Computed values

At the HSE06 level, ZnV2O6 (space group Amm2) (-1% biaxial strain in the (001) plane) shows a computed Eg^dir of 3.245 eV. As measured, unstrained ZnV2O6 (C2/m) has a smallest direct gap of 2.6 eV (powder, diffuse reflectance).
According to HSE12s, Sr₂AlO₃H (space group I4mm, #107) (at 3 GPa) has a computed Eg^dir of 6.241 eV.
According to evGW@r²SCAN, CaGa₂TiO₆ (space group R3, #146) has a computed Eg^dir of 6.471 eV.
At the HSE06+D3(BJ) level, InGa₅Se₅S (space group Cm, #8) shows a computed Eg^dir of 1.752 eV, a hole effective mass mh* harmonically averaged over directions of 0.290 m_e, a Voigt–Reuss–Hill shear modulus of 23.18 GPa, a Young's modulus E in the Hill approximation of 57.54 GPa and a Voigt-Reuss-Hill Poisson ratio ν_VRH of 0.241.
At the B3LYP level, In₅P₂As₂Sb (space group Imm2, #44) shows a computed Eg^dir of 0.628 eV.
At the B1WC level, BaMgAu₂V₂O₈ (space group P3̄, #147) shows a computed Eg^dir of 3.550 eV.
At the DD-RSH-CAM level, rock-salt ZnO (space group Fm-3m) (+1.5% biaxial strain in the (110) plane) shows a computed Eg^dir of 4.342 eV. Experiment gives unstrained ZnO (P63mc) a band gap of 3.3 eV (298 K).
According to HSE06, Ba3SrSn2S8 (space group C2) has a computed Eg^dir of 3.599 eV.
At the RS-DDH+SOC level, orthorhombic LaTaO₄ ((010)-plane biaxial strain: -3.6%, cell clamped out of plane) shows a computed Eg^dir of 5.425 eV.
According to HSE06+D3(BJ), In2Sb2S3Se3 (space group R3m) (-1% biaxial strain in the (0001) plane) has a computed Eg^dir of 1.353 eV, an energy relative to the unstrained structure of 1.827 meV/atom and an average of the two in-plane principal stresses (tension taken as positive) of -1.254 GPa.
At the SCAN level, Pb₂Cd₂S₃Te (space group Cm, #8) shows a computed Eg^dir of 1.309 eV.
At the AK13 level, KNa₂P (space group Pmmn, #59) shows a computed Eg^dir of 3.186 eV.